Simulation summary

Formula	Space group	Case	experiment	Functional	Remark	Result
hexagonal WMo₂Se₂Te₄	P6̄m2	-	-	HSE06	-	calculated band gap 0.95 eV
Nb4GeC2Sb	P-6m2	-	-	PBEsol	-	elastic constant C33 280.2 GPa; elastic constant C44 132.4 GPa; ν_VRH 0.298; polycrystalline longitudinal sound velocity 6.189 km/s; vt (polycrystal) 3.318 km/s; ΘD (elastic) 449.4 K
rhombohedral MgS₂	R3̄m	-	-	PET-MAD-S 1.6 (machine-learned potential)	-	largest normal-mode wavenumber at the simulation cell's Brillouin-zone center 508.5 cm-1
tetragonal ordered YAl₀.₅Ga₀.₅O₂S	I4mm	-	-	PBEsol	-	electron band mass 0.30 m_e
monoclinic Ca₃Cd₆BiSb₂	C2/m	-	-	r2SCAN	without LO-TO splitting	highest Γ-point phonon frequency 208 cm-1
trigonal Sr₃SeTe₂	P3̄m1	-	-	PBEsol	-	average volume per atom 33.8 Å³ per atom
hexagonal MoAs	P6̄m2	uniaxial strain ε = -1% along [0001]	-	rMS-RPBEl	-	calculated band gap 0.00 eV
LiThNSe	R-3m	-	-	MACE-MPA-0+D3(BJ) (machine-learned potential)	-	VRH shear modulus G 46.65 GPa; E_VRH 119.5 GPa; elastic constant C11 157.5 GPa; elastic constant C12 68.09 GPa; elastic constant C13 53.62 GPa; elastic constant C33 152.0 GPa
SrBiBS4	C2/m	-	-	r2SCAN+D3(BJ)	doubtful: it includes the strain energy of another functional's geometry	formation energy per atom -1.14 eV atom⁻¹
Ba2SnS3	P-3m1	-	-	PBEsol	-	formation energy per atom -1.54 eV atom⁻¹
MgLaZnIn2	I-4m2	-	-	PET-MAD-S 1.6 (machine-learned potential)	-	VRH shear modulus G 27.81 GPa; E_VRH 72.52 GPa; elastic constant C11 82.82 GPa; elastic constant C12 55.43 GPa; elastic constant C13 42.65 GPa; elastic constant C33 108.1 GPa
rhombohedral ZnAl₂SiO₆	R3	-	-	PBEsol	without LO-TO splitting	highest Γ-point phonon frequency 741 cm-1
ZnTe	-	-1% isotropic strain within the (001) plane	-	PET-MAD-S 1.6 (machine-learned potential)	-	strain energy Es 1.226 meV atom⁻¹; average in-plane normal stress (+ tensile, − compressive) -0.677 GPa
CsAuAlF6	C2	-	-	HSE06	-	formation energy per atom -2.50 eV atom⁻¹
HfO2	P42/nmc	-1% uniaxial strain along [110]	unstrained HfO2 (monoclinic, P21/c): smallest direct gap = 5.61 eV (powder, 300 K, diffuse reflectance)	DD-r2SCANH+SOC	-	calculated Eg (direct) 7.187 eV
tetragonal RbBaAs	P4/nmm	-	-	PET-OMat-S+D3(BJ) (machine-learned potential)	without LO-TO splitting	highest Γ-point phonon frequency 121 cm-1
trigonal ordered Sn₀.₂₅Ge₀.₆₂₅Si₀.₁₂₅	P3m1	-	-	PBEsol	-	formation energy per atom 0.07 eV atom⁻¹
Ga4S4TeSe	Imm2	-	-	r2SCAN	-	electron band mass 0.45 m_e
LuZrRu2	Fm-3m	-	-	WC	-	calculated band gap 0.00 eV
HgZn3Te4	P3m1	-	-	r2SCAN	without LO-TO splitting	highest Γ-point phonon frequency 191 cm-1
orthorhombic LaInSiSn	Pmmm	-	-	PBEsol	-	average volume per atom 23.9 Å³ per atom
trigonal ordered In₀.₂₅Al₀.₇₅P	P3m1	-	-	HISS	-	calculated Eg (direct) 2.883 eV
tetragonal LaMo₂Sn₂C	P4/mmm	-	-	HSE12s	-	elastic constant C33 226.7 GPa; elastic constant C44 79.98 GPa; ν_VRH 0.247; polycrystalline longitudinal sound velocity 5.701 km/s; vt (polycrystal) 3.306 km/s; ΘD (elastic) 408.7 K
chalcopyrite CuGaTe₂	I4̄2d	uniaxial strain ε = -3% along [110]	-	r2SCAN	-	strain energy Es 6.185 meV atom⁻¹; longitudinal stress in uniaxial tension (+) or compression (−) -2.446 GPa
Na2Pd3O4	Immm	-2% uniaxial strain along [001]	-	HSE06	-	average volume per atom 12.0 Å³ per atom
HfSiC2	Pmn21	-	-	LDA	-	average DOS within approximately ±0.2 eV of the Fermi level 0.168 states/eV per atom
monoclinic Cs₃In₂I₅	C2/m	-	-	PBEsol	-	average high-frequency dielectric constant 4.163; directionally averaged long-wavelength refractive index 2.040
hexagonal AgCuAl₂O₄	P6̄m2	-	-	r2SCAN	-	formation energy per atom -2.28 eV atom⁻¹
trigonal ScInAlN₃	P3m1	(0001) plane strained biaxially by +2%, remaining dimensions unchanged	-	RS-DDH	-	calculated band gap 2.69 eV
tetragonal Zr₃PdZn₂	P4/mmm	-	-	AM05	-	average DOS within approximately ±0.4 eV of the Fermi level 0.782 states/eV per atom
trigonal SnSe	P3m1	(0001) plane strained biaxially by +2.4%, remaining dimensions unchanged	-	r2SCAN+rVV10	-	lowest q = 0 optical phonon frequency ν_opt (minus sign if imaginary) 140.3 cm-1
monoclinic In₂Al₂N₃P	Cm	uniaxial strain ε = +0.5% along [001]	-	PET-OMat-S+D3(BJ) (machine-learned potential)	-	strain energy Es 0.163 meV atom⁻¹; longitudinal stress in uniaxial tension (+) or compression (−) 0.727 GPa